According to r²SCAN, Ga3Zr5 (space group P63/mcm) has a net magnetic moment of 0.1 μB per atom. According to r²SCAN, CaC6 (space group P63/mmc) has a density of 2.58 g/cm³, an energy above competing phases of 36 meV/atom, a cohesive energy of 6.89 eV/atom and a states at Fermi level of 0.21 per eV per atom. According to perturbation theory (r²SCAN), Al2Zn3Te6 (space group R3) has an electronic permittivity, as AMSET was given it of 7.4. In experiments on IrPS (pyrite type), the density is 9.4 g/cm³ (298 K, X-ray density). According to r²SCAN, IrPS (space group Pmn21) has a density of 9.04 g/cm³, an energy above competing phases of 46 meV/atom and a cohesive energy of 5.32 eV/atom. At the isotropic Eliashberg theory in PBEsol level, HfSiS (space group P4/nmm) shows a superconducting temperature by isotropic Eliashberg theory of 0.0 K. As measured, Ca (fcc, Fm-3m) has a band gap of 0 eV (a metal, no gap). According to r²SCAN+rVV10, Ca (space group P63/mmc) has a computed band gap of 0.0 eV. At the r²SCAN level, AuLiAs2I8 (space group C2) shows a density of 4.98 g/cm³, an energy above competing phases of 35 meV/atom and a cohesive energy of 2.08 eV/atom. At the r²SCAN level, MoHfSi (space group P-62m) shows a volume of 16 Å³ per atom. At the r²SCAN level, V2ZnO6 (space group Amm2) shows a net magnetic moment of 0.0 μB per atom. When TiO2 (P42/mnm) is measured, the size of the birefringence is 0.287 (rutile, at 589 nm) and the refractive index is 2.616 (rutile, at 589 nm, lower of two principal indices). At the r²SCAN with independent particles and HSE06's gap, at long wavelengths level, rutile TiO2 (space group P42/mnm) shows a long-wave birefringence by independent particles of 0.185 and a long-wave refractive index by independent particles of 2.45. At the r²SCAN level, Cd2LaNaO4 (space group C2/c) shows a net magnetic moment of 0.0 μB per atom. At the r²SCAN level, Ga3Zr (space group I4/mmm) shows a density of 7.25 g/cm³, an energy above competing phases of 12 meV/atom, a cohesive energy of 4.06 eV/atom and a states at Fermi level of 0.26 per eV per atom. At the GGA-PBEsol level, PON (space group P-62c) shows a density of 2.29 g/cm³. Measurements on LaF3 (P-3c1) find a volume of 13.69 Å³/atom (diffraction). According to r²SCAN+rVV10, LaF3 (space group R-3c) has a volume of 14 Å³ per atom. According to r²SCAN+rVV10, TiO5S (space group P4/n) has a net magnetic moment of 0.0 μB per atom. According to an independent-particle absorption spectrum (r²SCAN, shifted to HSE06's gap), MgSn4O8B2 (space group P-4) has a birefringence at 589 nm of 0.109, a refractive index at 589 nm of 2.14 and a computed height of the onset of absorption above the band gap of 0.35 eV. At the r²SCAN+rVV10 level, Cs2Se3 (space group Cmc21) shows a computed least direct gap of 1.11 eV. According to HSE, Tl2RbF3 (space group I4/mmm) has a computed least direct gap of 3.83 eV. According to r²SCAN+rVV10, from the optical spectrum, Ag2SbTe3 (space group P-3m1) has a plasma energy of the free electrons of 4.63 eV. At the GGA-PBEsol level, ZrW2 (space group Fd-3m) shows a logarithmic mean energy of the phonons that couple of 17.5 meV and a product of λ and the phonons' mean square energy of 79 meV². According to r²SCAN, GaBiO3 (space group R3c) has a largest coupling of a longitudinal thickness vibration of 39.6 %, a largest longitudinal piezoelectric strain coefficient of 188.9 pC/N, a largest longitudinal piezoelectric stress coefficient of 5.13 C/m², a largest transverse coefficient e31,f of a clamped film of 9.03 C/m², a largest longitudinal piezoelectric voltage coefficient of 150.2 mV m/N and a largest harvesting figure e31,f²/ε of 95.9 GPa. At the r²SCAN+rVV10 level, Zr3RhTe3 (space group P63/m) (remark: the magnetic order is undecided) shows a largest atomic moment of 0.20 μB, a magnetisation of 0.07 T, a size of the spin polarisation at Fermi level of 5 % and a lead of parallel spins over the best other order of 3 meV per magnetic atom. According to PBEsol, Reuss's bound at 300 K, Hg5ZrMg3 (space group I4mm) has a Reuss bulk modulus at 300 K by PBEsol of 59.9 GPa. At the r²SCAN level, Sn3InCo4Pa4 (space group P-43m) shows a computed band gap of 0.0 eV. According to phonons alone in r²SCAN, at 300 K, YAgAl3 (space group I-4m2) has a mean free path of electrons at 300 K in r2SCAN of 18.6 nm. At the r²SCAN level, Hg2Mg3 (space group P4/mbm) shows a density of 7.27 g/cm³, an energy above competing phases of 29 meV/atom, a cohesive energy of 1.41 eV/atom and a states at Fermi level of 0.31 per eV per atom. According to HSE, Zn4TeS3 (space group P-43m) has a computed band gap of 2.3 eV. According to optB86b-vdW, SbSeI (space group Pnma) has a net magnetic moment of 0.0 μB per atom. At the r²SCAN level, NbTiS4 (space group P2/m) shows a density of 3.68 g/cm³, an energy above competing phases of 23 meV/atom, a cohesive energy of 5.15 eV/atom and a states at Fermi level of 0.40 per eV per atom. According to isotropic Eliashberg theory in PBEsol, ZrNbAs (space group I4/mmm) has a superconducting temperature by isotropic Eliashberg theory of 2.1 K. At the Boltzmann equation in PET-OMat, on a structure that the potential relaxed and DFT didn't level, SmMgCuAs2 (space group P63mc) (temperature: 300) shows a mean lattice thermal conductivity at 300 K by the Boltzmann equation in a learned potential of 4.67 W/(m K), a lattice thermal conductivity in its best direction at 300 K by the Boltzmann equation in a learned potential of 5.77 W/(m K), a lattice thermal conductivity in its worst direction at 300 K by the Boltzmann equation in a learned potential of 2.48 W/(m K), a ratio of the best direction's lattice thermal conductivity to the worst's at 300 K by the Boltzmann equation in a learned potential of 2.33, a mean lattice thermal conductivity with one isotope of each element at 300 K by the Boltzmann equation in a learned potential of 4.73 W/(m K) and a mean width of the phonons, as a share of their frequency, at 300 K by the Boltzmann equation in a learned potential of 1.5 %. At the HSE06 with spin-orbit coupling level, TlSbO2 (space group P4mm) shows a spin splitting at the conduction edge in HSE06 of 0.000 meV, a band gap with spin-orbit coupling in HSE06 of 2.19 eV, a spin splitting at the valence edge in HSE06 of 37 meV, a Rashba coefficient of the conduction edge in HSE06 of 0.02 eV Å, an excess of the least direct gap over the band gap with spin-orbit coupling in HSE06 of 0.56 eV and a valley splitting of the valence edge in HSE06 of 37 meV.